Calculated properties

According to LDA, TlAsO$_4$ (space group I$\bar{4}$) (remark: doubtful: it relaxed to a cell whose proportions differ from the given one's by over 8%; without LO-TO splitting) has a highest-frequency Γ mode without LO–TO splitting of 760 cm⁻¹.

At the GFN1-xTB (tight binding) level, hcp Rh (space group P63/mmc) (+2.4% uniaxial strain along [11-20]) (remark: without LO-TO splitting) shows a highest-frequency Γ mode without LO–TO splitting of 187 cm⁻¹.

At the LDA level, Mn$_2$PtNi (space group Pmmm) (remark: doubtful; without LO-TO splitting) shows a highest-frequency Γ mode without LO–TO splitting of 295 cm⁻¹.

According to PET-OMat-S+D3(BJ) (machine-learned potential), Mg$_2$SiO$_4$ (space group P$\bar{3}$m1) (-1.5% biaxial strain in the (10-10) plane) (remark: without LO-TO splitting) has a highest-frequency Γ mode without LO–TO splitting of 990 cm⁻¹. As measured, unstrained Mg2SiO4 (Fd-3m) has a highest zone-centre phonon of 834 cm⁻¹ (Raman).

At the SevenNet-0 (machine-learned potential) level, TiSiO$_4$ (space group P6$_3$) (remark: without LO-TO splitting) shows a highest-frequency Γ mode without LO–TO splitting of 1119 cm⁻¹.

At the MACE-MPA-0 (machine-learned potential) level, gamma-TiH (space group P42/mmc) (remark: without LO-TO splitting) shows a highest-frequency Γ mode without LO–TO splitting of 1427 cm⁻¹.

According to PET-MAD-S 1.6 (machine-learned potential), K$_2$PdF$_4$ (space group P4/mmm) (remark: without LO-TO splitting) has a highest-frequency Γ mode without LO–TO splitting of 524 cm⁻¹.

At the LDA level, Ga$_2$AlN$_2$Sb (space group P3m1) (remark: without LO-TO splitting) shows a highest-frequency Γ mode without LO–TO splitting of 666 cm⁻¹.

According to LDA, BiAsSTe2 (space group R3m) (remark: without LO-TO splitting) has a highest-frequency Γ mode without LO–TO splitting of 212 cm⁻¹.

According to SevenNet-0 (machine-learned potential), Cd$_3$Zn$_5$S$_5$Se$_3$ (space group Cm) (remark: without LO-TO splitting) has a highest-frequency Γ mode without LO–TO splitting of 284 cm⁻¹.

At the SevenNet-0 (machine-learned potential) level, Hf$_2$WNb$_2$N$_5$ (space group Immm) (remark: without LO-TO splitting) shows a highest-frequency Γ mode without LO–TO splitting of 616 cm⁻¹.

According to PET-OMat-S (machine-learned potential), SbGaAs2 (space group P-4m2) (remark: without LO-TO splitting) has a highest-frequency Γ mode without LO–TO splitting of 197 cm⁻¹.

At the PBEsol level, Zr2CN (space group P4/mmm) (remark: without LO-TO splitting) shows a highest-frequency Γ mode without LO–TO splitting of 523 cm⁻¹.

At the rSCAN level, cubic perovskite SrHfO$_3$ (remark: without LO-TO splitting) shows a highest-frequency Γ mode without LO–TO splitting of 601 cm⁻¹.

At the AM05 level, MgSnN$_2$ (space group R3m) (on the lattice of MgGeN2) (remark: without LO-TO splitting) shows a highest-frequency Γ mode without LO–TO splitting of 759 cm⁻¹.

At the PBE+D3(BJ) level, epsilon-InSe (space group P$\bar{6}$m2) (+3% biaxial strain in the (0001) plane, other dimensions held) (remark: without LO-TO splitting) shows a highest-frequency Γ mode without LO–TO splitting of 211 cm⁻¹. Experimentally, unstrained InSe (P-6m2) has a highest zone-centre phonon of 226 cm⁻¹ (Raman scattering).

According to r2SCAN, rock-salt ZrN (space group Fm$\bar{3}$m) (+2.4% biaxial strain in the (001) plane) (remark: without LO-TO splitting) has a highest-frequency Γ mode without LO–TO splitting of 505 cm⁻¹.

According to PET-MAD-S 1.6 (machine-learned potential), CaF2-type NiSi$_2$ (at 8 GPa) (remark: without LO-TO splitting) has a highest-frequency Γ mode without LO–TO splitting of 359 cm⁻¹.

According to PET-OMat-S (machine-learned potential), TiN (remark: without LO-TO splitting) has a highest-frequency Γ mode without LO–TO splitting of 486 cm⁻¹.

According to PET-MAD-S 1.6 (machine-learned potential), ZnGeN$_2$ (space group R3m) (at 5 GPa) (remark: without LO-TO splitting) has a highest-frequency Γ mode without LO–TO splitting of 824 cm⁻¹. Measurements on ZnGeN2 (Pna21) at ambient pressure find a highest zone-centre phonon of 785.9 cm⁻¹ (single crystal, polarized micro-Raman).

According to LDA, an atomically thin sheet of WSeTe (remark: without LO-TO splitting) has a highest-frequency Γ mode without LO–TO splitting of 280 cm⁻¹.

At the SevenNet-l3i5 (machine-learned potential) level, Zn6SeSTe4 (space group P3) (remark: without LO-TO splitting) shows a highest-frequency Γ mode without LO–TO splitting of 277 cm⁻¹.

According to CHGNet 0.3.0 (machine-learned potential), AgInMo$_2$O$_8$ (space group I$\bar{4}$) (remark: without LO-TO splitting) has a highest-frequency Γ mode without LO–TO splitting of 795 cm⁻¹.

At the PET-OMat-S (machine-learned potential) level, Li$_3$Bi (space group P6$_3$/mmc) (+2.4% uniaxial strain along [11-20]) (remark: without LO-TO splitting) shows a highest-frequency Γ mode without LO–TO splitting of 388 cm⁻¹.